First-principles data

vdW-DF gives a sheet of WMoTe4 [Pmma] (2 layers) an E_vac − E_VBM of 4.8 eV.

r2SCAN gives a (110)-oriented slab of boron nitride (BN) (film thickness ~8 Å) an E_vac − E_VBM of 6.8 eV.

HSE06 predicts that the (110) surface plane of ordered Sc0.5Al0.5N [P4/mmm] (slab thickness = 10.7 Å) has an E_vac − E_VBM of 4.3 eV.

PBEsol predicts that the (010) surface plane of Ag2GeS3 [Cmc21] (slab thickness = 7.0 Å) has an E_vac − E_VBM of 5.7 eV.

LDA gives an ultrathin sheet of SnGeSSe [Pmc21] (layer count 3) (remark: doubtful) an E_vac − E_VBM of 5.1 eV.

PBEsol predicts that the (001) surface plane of Mg6SiGe2 [Immm] (slab thickness = 20.2 Å) has an E_vac − E_VBM of 4.0 eV.

PBEsol predicts that the (11-20) surface plane of gallium(III) nitride (GaN) [R-3m] (slab thickness = 9.4 Å) has an E_vac − E_VBM of 4.4 eV. Experiment gives GaN (P63mc) an ionisation energy of 7.5 eV (p-type; sum of electron affinity and band gap).

HSE06+D3(BJ) gives the (11-20) surface of Cd2SeTe [P3m1] (4.4 Å film) an E_vac − E_VBM of 6.2 eV.

HSE06@PBE predicts that an ultrathin sheet of ordered MgI1.25Br0.75 has an E_vac − E_VBM of 6.9 eV.

r2SCAN gives the (111) surface plane of cuprite-type argentous oxide (slab thickness = 10.9 Å) an E_vac − E_VBM of 5.1 eV.

rev-vdW-DF2 gives an ultrathin sheet of tungsten disulphide (WS2) [P63/mmc] (layer count 2) an E_vac − E_VBM of 5.5 eV. Experiment gives WS2 (R3m) an ionisation energy of 5.74 eV (film, 1 layer).

PBE+D3 predicts that the (11-20) surface plane of ordered In0.5Ga0.5Sb [P3m1] (slab thickness = 8.9 Å) has an E_vac − E_VBM of 4.7 eV.

LDA predicts that an ultrathin sheet of sodium tetrachlorobismuthate (NaBiCl4) [C2/m] (1 ML) has an E_vac − E_VBM of 7.8 eV.

LAK gives the (110) surface of zinc-blende CdTe [F-43m] (11.7 Å film) an E_vac − E_VBM of 5.5 eV. Experiment gives it an ionisation energy of 5.79 eV (single crystal, (110) face, 1x1 surface).

PBEsol gives the (100) surface plane of ordered KCl0.6Br0.4 [Immm] (slab thickness = 9.0 Å) an E_vac − E_VBM of 5.8 eV.

PBE+D3(BJ) gives the (010) surface plane of GaAl3As3Sb [Cm] (slab thickness = 10.2 Å) an E_vac − E_VBM of 5.1 eV.

HSE06 gives the (11-20) surface plane of InAlSbBi [R3m] (slab thickness = 4.6 Å) an E_vac − E_VBM of 5.1 eV.

LDA gives an ultrathin sheet of lead(II) selenide (PbSe) [Cmcm] (layer count 3) an E_vac − E_VBM of 4.7 eV.

HSE06 gives the (110) surface plane of ordered In0.5Al0.5N [I-42d] (slab thickness = 8.2 Å) an E_vac − E_VBM of 5.9 eV.

LDA predicts that the (001) surface plane of aluminum arsenide (AlAs) [Pa-3] (slab thickness = 10.4 Å) has an E_vac − E_VBM of 5.6 eV. Experiment gives AlAs (F-43m) an ionisation energy of 6 eV.

PBE0@PBE gives the (11-20) surface of GaAlN2 [P3m1] (9.5 Å film) an E_vac − E_VBM of 7.1 eV.

PBE+D3(BJ) gives an ultrathin sheet of 3R-MoSSe [R3m] (layer count 3) (remark: doubtful) an E_vac − E_VBM of 5.9 eV.

r2SCAN gives the (10-10) surface plane of ordered Si0.5Sn0.5 [P63mc] (3.7 Å thick hydrogen-passivated film) an E_vac − E_VBM of 5.0 eV.

PBEsol gives the (10-10) surface plane of 4H-silicon carbide [P63mc] (5.3 Å thick hydrogen-passivated film) an E_vac − E_VBM of 5.1 eV.